DFT results

At the PET-OMAD-S (machine-learned potential) level, Ba2 Sb1 (space group Fm-3m) shows a longitudinal wave velocity of the polycrystalline aggregate of 2.875 km/s, a shear sound speed (polycrystalline) of 1.445 km/s and an elastic Debye temperature θ<sub>D</sub> of 135.7 K.
According to WC, MnPd2 (space group C2/m) (remark: not the ground state) has a formation energy per atom of -0.22 eV atom⁻¹.
According to GW (G₀W₀@r2SCAN), Li2CaI4 (space group C2/m) has a calculated smallest direct gap of 6.498 eV.
According to r²SCAN, Ca1 Pt3 Si1 (space group I4mm) has a lattice constant a of 4.053 Å, a length of lattice vector c of 10.83 Å, a crystal density of 12.20 g/cm3 and an average nearest-neighbor distance of 2.447 Å.
According to optB88-vdW, Ge1 Hf2 (space group I4/mcm) (+1.5% uniaxial strain along [100]) (remark: doubtful) has a DOS near E<sub>F</sub> (about ±0.2 eV) of 0.378 states/eV per atom.
At the GGA-PBEsol level, Al1 Ba1 Ga2 Zn1 (space group I-4m2) (+1% uniaxial strain along [001]) shows a lowest optical-branch frequency at the BZ center (negative for an imaginary mode) of 74.29 cm^-1.
According to MACE-MPA-0 (machine-learned potential), Co1 Ir1 Mn1 Sn1 (space group Pmmm) (remark: without LO-TO splitting) has a highest optical phonon frequency at Γ of 234 cm^-1.
According to PET-OMat-S (machine-learned potential), B1 In1 Ti3 (space group Pm-3m) has an atomic volume of 16.3 Å3/atom.
According to r2SCAN+SOC, Be1 Bi4 Cd1 Sn2 (space group I-4) (remark: doubtful: it includes the strain energy of another functional's geometry) has a formation energy per atom of 0.13 eV atom⁻¹.
At the MACE-MPA-0 (machine-learned potential) level, Al2 Cu1 Ga3 O8 (space group R3m) shows a G<sub>Hill</sub> of 76.90 GPa, a Young's modulus E in the Hill approximation of 201.9 GPa, a frequency of the highest optical mode at Γ in the computed cell of 682.4 cm^-1, a mixing energy relative to CuGa<sub>5</sub>O<sub>8</sub> and CuAl<sub>5</sub>O<sub>8</sub> in the F-43m structure of 32.58 meV/atom, a Poisson's ratio ν<sub>H</sub> in the Hill approximation of 0.313 and a longitudinal wave velocity of the polycrystalline aggregate of 7.335 km/s.
At the HSE level, In3GaAs4 (space group P-4m2) shows a formation energy per atom of -0.36 eV atom⁻¹.
According to HSE, Ga1 P1 Ta1 (space group P4/nmm) has an atomic volume of 15.8 Å3/atom.
According to SevenNet-l3i5 (machine-learned potential), Al4 In1 N2 P3 (space group R3m) (+2% biaxial strain in the (10-10) plane) (remark: without LO-TO splitting) has a highest optical phonon frequency at Γ of 644 cm^-1.
According to HISS, Ag1 O4 V1 Zn1 (space group I-4) (+1.6% biaxial strain in the (100) plane) has a calculated electronic band gap of 4.81 eV.
At the HISS level, Ge2PtSe5S (space group Cm) shows a calculated electronic band gap of 1.15 eV.
At the GGA-PBEsol level, GaB2N2P (space group I-4m2) shows an atomic volume of 9.5 Å3/atom.
At the r²SCAN level, F6 Ge1 Li1 Rb1 (space group P312) (+3.6% shear strain between [0001] and [1-100]) shows a lowest optical-branch frequency at the BZ center (negative for an imaginary mode) of 58.41 cm^-1, an average high-frequency dielectric constant of 1.866 and a directionally averaged long-wavelength refractive index of 1.366.
According to GGA-PBEsol, Ge1 S2 (space group Pnnm) has an atomic volume of 20.5 Å3/atom. In experiments on Ge1 S2 (I-42d), the volume is 22.88 Å³/atom (diffraction).
According to PET-MAD-S 1.6 (machine-learned potential), F6 Li1 Na1 Ti1 (space group P312) has an atomic volume of 11.4 Å3/atom.
At the BEEF-vdW level, MoCu3Al2 (space group P4/mmm) shows a formation energy per atom of -0.04 eV atom⁻¹.
According to r²SCAN, Ba1 Cd1 Ga3 (space group I-4m2) has a formation energy per atom of -0.45 eV atom⁻¹.
At the GGA-PBEsol level, CaPdP (space group P63/mmc) shows a formation energy per atom of -1.05 eV atom⁻¹.
According to HSE12s, Al1 Cu1 Mg1 (space group I4mm) has a calculated electronic band gap of 0.00 eV.
According to r²SCAN, Cd3 S2 Se1 (space group C2/c) has a crystal density of 6.279 g/cm3, an average nearest-neighbor distance of 2.719 Å, a lattice constant a of 6.777 Å, a cell length b of 11.74 Å, a length of lattice vector c of 6.771 Å and a lattice parameter β (conventional cell) of 109.4 deg.
According to DFT-LDA, N5 Nb2 Ti2 V1 (space group P3m1) has a DOS near E<sub>F</sub> (about ±0.2 eV) of 0.514 states/eV per atom.
At the PET-OMat-S (machine-learned potential) level, Al2 Cu1 P1 Se2 (space group I-4m2) shows a lowest optical-branch frequency at the BZ center (negative for an imaginary mode) of 67.39 cm^-1, an average lattice thermal conductivity at 300 K of 6.661 W/m·K, a κ<sub>L</sub> perpendicular to c at 300 K of 8.108 W/m·K and a directionally averaged lattice thermal conductivity at 300 K without isotope scattering of 6.759 W/m·K.
According to DFT-LDA, S5 Sn1 Te1 Ti2 (space group P1) has a DOS near E<sub>F</sub> (about ±0.2 eV) of 0.383 states/eV per atom.
At the GW (G₀W₀@HSE06) level, Br2 Cl1 Si1 (space group C2/m) (at 1 GPa) shows a calculated smallest direct gap of 7.128 eV.
According to r²SCAN, lithium niobate-type MgTiO<sub>3</sub> has a calculated smallest direct gap of 4.009 eV. Experiment gives MgTiO3 (R-3) a band gap of 3.7 eV (298 K).
According to MACE-MPA-0 (machine-learned potential), As4 Ga2 In3 Sb1 (space group R3m) (+2% biaxial strain in the (0001) plane) has an atomic volume of 29.5 Å3/atom.
According to HSE, Ga2 In1 Pd4 Sc1 (space group P4/mmm) has a lowest optical-branch frequency at the BZ center (negative for an imaginary mode) of 64.25 cm^-1.
According to GGA-PBEsol, Ge4 Ta1 V4 Zr3 (space group I4mm) has a DOS near E<sub>F</sub> (about ±0.4 eV) of 0.491 states/eV per atom, a G<sub>Hill</sub> of 76.51 GPa, a Young's modulus E in the Hill approximation of 200.0 GPa, a second-order elastic constant C<sub>11</sub> of 370.6 GPa, a second-order elastic constant C<sub>12</sub> of 40.83 GPa and a second-order elastic constant C<sub>13</sub> of 98.60 GPa.